DFT results

tetragonal PbSnSe2 (space group P4/mmm, tetragonal)
functional: PBEsol
lattice constant a: 4.264 Å
unit-cell parameter c: 6.039 Å
density ρ: 7.316 g cm⁻³
mean NN distance: 3.015 Å
mean Se–neighbor distance (6 nearest neighbors): 3.017 Å

ScGaN2 (space group C2/m)
functional: PBEsol
density ρ: 5.771 g cm⁻³
mean NN distance: 2.161 Å
mean Ga–neighbor distance (6 nearest neighbors): 2.149 Å

simple cubic Se
functional: MACE-MPA-0 (machine-learned potential)
compression modulus: 68 GPa
lab value: Se (P3221): bulk modulus = 14.9 GPa (single crystal, high-pressure single-crystal X-ray diffraction)

rock-salt SnSe (space group Fm-3m), neutral Se vacancy, 32-atom cell
functional: PBEsol
mean outward relaxation of the nearest neighbours around the defect: -0.180 Å
maximum host-atom displacement: 0.420 Å

orthorhombic-I HfO2 (space group Pbca, orthorhombic), (001) surface plane, 10.1 Å film
functional: PBEsol
surface energy σ: 1.81 J/m²

fluorite-type Al2Cu, (111) surface plane, 9.9 Å film
functional: r2SCAN
mean NN distance: 2.455 Å
film thickness measured between the outermost atomic centers: 7.898 Å
min. internuclear distance: 2.426 Å

CsCl-type SiCo (space group Pm-3m), (110) surface, 5.9 Å film
functional: PBE
remark: doubtful
density of electronic states g(E) within roughly 0.2 eV on either side of the Fermi level: 0.606 states/eV per atom
maximum site-projected spin moment: 0.291 μB

rhombohedral LiVF3 (space group R3c, rhombohedral)
functional: PBEsol+U
remark: doubtful
directionally averaged hole effective mass (harmonic mean): 4.577 m_e

trigonal GeSi2C2Sn (space group P3m1, trigonal)
functional: PBE
density of electronic states g(E) within roughly 0.4 eV on either side of the Fermi level: 0.133 states/eV per atom

rock-salt SnTe, (001) surface plane, 9.4 Å film
functional: HSE06
ionization potential: 4.19 eV

triclinic PdPt3Se4S4 (space group P-1, triclinic)
functional: PBEsol
density ρ: 7.445 g cm⁻³
mean NN distance: 2.303 Å
lattice constant a: 5.515 Å
b: 5.656 Å
unit-cell parameter c: 8.130 Å
mean Pd–neighbor distance (4 nearest neighbors): 2.415 Å

monoclinic ZnWO4 (space group P2/c, monoclinic), (001) surface plane, 7.5 Å film
functional: PBE
E_vac − E_CBM: 4.82 eV

V2AlC MAX phase, neutral Al on the vanadium site, 32-atom cell
functional: r2SCAN
density of electronic states g(E) within roughly 0.4 eV on either side of the Fermi level: 0.501 states/eV per atom

trigonal HfNbC2 (space group P3m1, trigonal), Si atom occupying a C lattice site, 1 in 18
functional: r2SCAN
lattice constant a: 3.239 Å
unit-cell parameter c: 5.331 Å
doped-site bond distance d_avg, averaged over the 8 nearest neighbours: 2.480 Å
change in cell volume per atom: 2.898 %

GaAl2P3 (space group P3m1), (11-20) surface, 7.7 Å film
functional: PBEsol
ionization potential: 5.57 eV

hexagonal TiS (space group P63/mmc, hexagonal), (10-10) surface plane, 11.3 Å film
functional: PBE
density of electronic states g(E) within roughly 0.2 eV on either side of the Fermi level: 0.880 states/eV per atom

orthorhombic Cs3BrI2 (space group Cmmm, orthorhombic), (100) surface plane, 6.3 Å film
functional: PW91
ionization potential: 4.85 eV

γ-TaNO, (001) surface plane, 12.9 Å film
functional: PBE
mean NN distance: 1.947 Å
film thickness measured between the outermost atomic centers: 11.18 Å
min. internuclear distance: 1.885 Å

monoclinic MgMnO2 (space group C2/m, monoclinic), Fe atom occupying a Mn lattice site, 1 in 8
functional: SCAN
theoretical widest DOS gap near the Fermi level E_F: 1.394 eV
theoretical E_gap (HOMO-LUMO): 1.394 eV

CoNiSi4 (space group P4/mmm), Ag substituting for Ni, 1 in 4
functional: AM05
density of electronic states g(E) within roughly 0.4 eV on either side of the Fermi level: 0.203 states/eV per atom

triclinic ScInSiGeO7 (space group P1, triclinic)
functional: LDA
remark: doubtful
directionally averaged hole effective mass (harmonic mean): 2.086 m_e

SrGaAl2As (space group P3m1), Ge substituting for Ga, 1 in 6
functional: SevenNet-0 (machine-learned potential)
substitutional energy: -0.34 eV

trigonal Cu2InScO4 (space group P-3m1, trigonal), (11-20) surface plane, 8.1 Å film
functional: r2SCAN
surface energy σ: 1.13 J/m²

GeSiO4 (space group Pmn21), (100) surface, 5.6 Å film
functional: rigid-ion Morse (force field)
surface energy σ: 1.26 J/m²